| Formula | Space group | Case | Theory | Remark | Highest phonon wavenumber at q = 0 (without LO–TO splitting) [cm-1] | measured |
|---|---|---|---|---|---|---|
| SrAgGe3 (strontium silver germanide) | No. 107 | - | r2SCAN meta-GGA | without LO-TO splitting | 207 | - |
| Mg2SnHg2S5 (magnesium tin mercury sulfide) | No. 160 | - | MACE-MPA-0 (machine-learned potential) | without LO-TO splitting | 343 | - |
| PdCoCu4 | Pmmm | - | EAM (force field) | without LO-TO splitting | 274 | - |
| C10H4Cl5NO2S | P-1 | -3% uniaxial strain along [001], other dimensions held | HSE06+D3(BJ) | without LO-TO splitting | 3236 | - |
| MgHfNbAg | P4mm | - | PET-MAD-S 1.6 (machine-learned potential) | without LO-TO splitting | 236 | - |
| Cl | Cmce | at 6 GPa | PET-OMAD-S+D3(BJ) (machine-learned potential) | without LO-TO splitting | 460 | Cl (Cmce) at ambient pressure: highest zone-centre phonon 540 cm⁻¹ (15 K, Raman spectroscopy) |
| GaBPAs | R3m | - | DFT-LDA | without LO-TO splitting | 724 | - |
| intermetallic W4V3 | No. 166 | - | SevenNet-0 (machine-learned potential) | without LO-TO splitting | 230 | - |
| K4Au4SnGe | C2 | - | PET-MAD-S 1.6 (machine-learned potential) | without LO-TO splitting | 167 | - |
| intermetallic AuZnGa2 | No. 63 | - | DFT (PBEsol) | without LO-TO splitting | 224 | - |
| intermetallic Co4Cu | No. 166 | - | MACE-MPA-0 (machine-learned potential) | without LO-TO splitting | 240 | - |
| BaGe4O9 | P321 | +1.6% biaxial strain in the (11-20) plane, other dimensions held | r2SCAN meta-GGA | without LO-TO splitting | 892 | - |